First-principles data

## Ho3Tl5 in Cmcm
r²SCAN results
shear modulus: 23.5 GPa
Young's modulus: 62.6 GPa
Poisson ratio: 0.33
density: 12 g/cm³
hydrostatic bulk modulus: 62.6 GPa
universal anisotropy index: 0.35

## Sc2Hf2Sn2C in I4/mmm
r²SCAN results
shear modulus: 51.0 GPa
Young's modulus: 131 GPa
Poisson ratio: 0.28
density: 7.84 g/cm³
hydrostatic bulk modulus: 99.9 GPa
universal anisotropy index: 1.4

## FeLiSiO4 in Pc
r²SCAN+U results
shear modulus: 30.0 GPa
Young's modulus: 77.9 GPa
Poisson ratio: 0.30
density: 3.10 g/cm³
hydrostatic bulk modulus: 58.3 GPa
universal anisotropy index: 1.8

## HfInMnS3 in Cmcm
r²SCAN results
shear modulus: 25.5 GPa
Young's modulus: 64.0 GPa
Poisson ratio: 0.25
density: 5.88 g/cm³
hydrostatic bulk modulus: 37.6 GPa
universal anisotropy index: 3.1

## TlPrP2S7 in P21/c
r²SCAN+rVV10 results
shear modulus: 13.7 GPa
Young's modulus: 35.5 GPa
Poisson ratio: 0.30
density: 3.90 g/cm³
hydrostatic bulk modulus: 28.7 GPa
universal anisotropy index: 0.52

## NiY6Te5 in C2/m
r²SCAN+rVV10 results
shear modulus: 35.4 GPa
Young's modulus: 87.0 GPa
Poisson ratio: 0.23
density: 5.96 g/cm³
hydrostatic bulk modulus: 53.6 GPa
universal anisotropy index: 0.40

## AgGeSeS2 in C2/m
r²SCAN+rVV10 results
shear modulus: 12.9 GPa
Young's modulus: 33.1 GPa
Poisson ratio: 0.29
density: 4.65 g/cm³
hydrostatic bulk modulus: 21.9 GPa
universal anisotropy index: 2.5

## MgCaSi2O6 in C2/c
r²SCAN results
shear modulus: 49.6 GPa
Young's modulus: 123 GPa
Poisson ratio: 0.24
density: 2.89 g/cm³
hydrostatic bulk modulus: 75.2 GPa
universal anisotropy index: 0.95
lab value: shear modulus 64.9 GPa (diopside, single crystal, 298 K, isotropic aggregate value), Young's modulus 160.3 GPa (diopside), Poisson's ratio 0.26 (diopside), density 3.3 g/cm³ (diopside, monoclinic), bulk modulus 113 GPa (clinopyroxene, elasticity measurement)

## Y3Mg2Rh3Zn in Amm2
r²SCAN results
shear modulus: 34.2 GPa
Young's modulus: 91.4 GPa
Poisson ratio: 0.33
density: 6.38 g/cm³
hydrostatic bulk modulus: 91.6 GPa
universal anisotropy index: 0.51

## PbNbS2 in P63/mmc
r²SCAN results
shear modulus: 27.1 GPa
Young's modulus: 72.6 GPa
Poisson ratio: 0.34
density: 6.85 g/cm³
hydrostatic bulk modulus: 75.6 GPa
universal anisotropy index: 8.6

## gamma-MgH2
r²SCAN results
shear modulus: 36.5 GPa
Young's modulus: 88.4 GPa
Poisson ratio: 0.21
density: 1.48 g/cm³
hydrostatic bulk modulus: 50.9 GPa
universal anisotropy index: 0.19
lab value: bulk modulus 44 GPa (295 K); MgH2 (rutile, P42/mnm): density 1.419 g/cm³ (X-ray)

## SrCa19 in P4/mmm
r²SCAN results
shear modulus: 8.9 GPa
Young's modulus: 22.9 GPa
Poisson ratio: 0.28
density: 1.61 g/cm³
hydrostatic bulk modulus: 17.5 GPa
universal anisotropy index: 3.5

## Mn4VNb3 in P4/mmm
r²SCAN results
shear modulus: 74.7 GPa
Young's modulus: 191 GPa
Poisson ratio: 0.28
density: 7.91 g/cm³
hydrostatic bulk modulus: 138 GPa
universal anisotropy index: 0.59

## MgHf4N5 in I4/m
r²SCAN results
shear modulus: 182 GPa
Young's modulus: 443 GPa
Poisson ratio: 0.21
density: 11.8 g/cm³
hydrostatic bulk modulus: 258 GPa
universal anisotropy index: 0.10

## Al8ZrC7 in R-3m
r²SCAN results
shear modulus: 132 GPa
Young's modulus: 317 GPa
Poisson ratio: 0.20
density: 3.48 g/cm³
hydrostatic bulk modulus: 179 GPa
universal anisotropy index: 0.13

## MnSb in Pmma
r²SCAN results
shear modulus: 27.1 GPa
Young's modulus: 67.5 GPa
Poisson ratio: 0.24
density: 6.65 g/cm³
hydrostatic bulk modulus: 43.2 GPa
universal anisotropy index: 0.55
lab value: MnSb (P63/mmc): density 6.9 g/cm³

## In3Ni2La2 in C2/m
r²SCAN results
shear modulus: 26.7 GPa
Young's modulus: 71.5 GPa
Poisson ratio: 0.34
density: 7.78 g/cm³
hydrostatic bulk modulus: 73.5 GPa
universal anisotropy index: 0.81

## MoInBa2O6 in I4/mmm
r²SCAN+U results
shear modulus: 81.7 GPa
Young's modulus: 208 GPa
Poisson ratio: 0.28
density: 6.82 g/cm³
hydrostatic bulk modulus: 155 GPa
universal anisotropy index: 0.05

## Y2Pt6Si in C2/m
r²SCAN results
shear modulus: 58.7 GPa
Young's modulus: 159 GPa
Poisson ratio: 0.35
density: 14.4 g/cm³
hydrostatic bulk modulus: 176 GPa
universal anisotropy index: 0.98

## La2O2Se in I4/mmm
r²SCAN results
shear modulus: 27.9 GPa
Young's modulus: 74.6 GPa
Poisson ratio: 0.33
density: 6.24 g/cm³
hydrostatic bulk modulus: 74.1 GPa
universal anisotropy index: 4.8

## Ni2S3 in R-3c
r²SCAN results
shear modulus: 51.2 GPa
Young's modulus: 133 GPa
Poisson ratio: 0.30
density: 4.77 g/cm³
hydrostatic bulk modulus: 110 GPa
universal anisotropy index: 0.12

## RbBa4P3O in I4/mcm
r²SCAN+rVV10 results
shear modulus: 20.0 GPa
Young's modulus: 50.3 GPa
Poisson ratio: 0.26
density: 4.63 g/cm³
hydrostatic bulk modulus: 34.5 GPa
universal anisotropy index: 0.24

## PtRh3V12 in Pmmm
r²SCAN results
shear modulus: 115 GPa
Young's modulus: 296 GPa
Poisson ratio: 0.29
density: 8.61 g/cm³
hydrostatic bulk modulus: 235 GPa
universal anisotropy index: 0.29

## Y5Al2As in I4/mcm
r²SCAN results
shear modulus: 28.8 GPa
Young's modulus: 74.0 GPa
Poisson ratio: 0.28
density: 4.65 g/cm³
hydrostatic bulk modulus: 56.9 GPa
universal anisotropy index: 2.2

## Mn4MgO8 in Pc
r²SCAN+U results
shear modulus: 57.5 GPa
Young's modulus: 151 GPa
Poisson ratio: 0.31
density: 4.31 g/cm³
hydrostatic bulk modulus: 134 GPa
universal anisotropy index: 0.60

## cubic Laves phase Al2Sr
r²SCAN results
shear modulus: 40.5 GPa
Young's modulus: 96.3 GPa
Poisson ratio: 0.19
density: 3.33 g/cm³
hydrostatic bulk modulus: 51.8 GPa
universal anisotropy index: 0.00
lab value: Al2Sr (orthorhombic, Imma): density 3.12 g/cm³

## WNiSrBaO6 in F-43m
r²SCAN+U results
shear modulus: 80.7 GPa
Young's modulus: 205 GPa
Poisson ratio: 0.27
density: 7.32 g/cm³
hydrostatic bulk modulus: 150 GPa
universal anisotropy index: 0.07

## La6As5Se in C2/m
r²SCAN+rVV10 results
shear modulus: 44.3 GPa
Young's modulus: 110 GPa
Poisson ratio: 0.25
density: 6.10 g/cm³
hydrostatic bulk modulus: 73.1 GPa
universal anisotropy index: 0.96

## CdSiP2 in I-42d
r²SCAN results
shear modulus: 42.5 GPa
Young's modulus: 109 GPa
Poisson ratio: 0.28
density: 3.96 g/cm³
hydrostatic bulk modulus: 83.0 GPa
universal anisotropy index: 0.72
lab value: density 3.97 g/cm³ (298 K, pycnometry), bulk modulus 97 GPa (chalcopyrite)

## YGa5Al in P4/mmm
r²SCAN results
shear modulus: 25.7 GPa
Young's modulus: 68.4 GPa
Poisson ratio: 0.33
density: 5.69 g/cm³
hydrostatic bulk modulus: 67.1 GPa
universal anisotropy index: 0.66

## Zn3Ni2Zr in P6/mmm
r²SCAN results
shear modulus: 67.3 GPa
Young's modulus: 175 GPa
Poisson ratio: 0.30
density: 8.01 g/cm³
hydrostatic bulk modulus: 148 GPa
universal anisotropy index: 0.05

## IrNiBa2O6 in Fm-3m
r²SCAN+U results
shear modulus: 76.0 GPa
Young's modulus: 194 GPa
Poisson ratio: 0.27
density: 7.90 g/cm³
hydrostatic bulk modulus: 143 GPa
universal anisotropy index: 0.13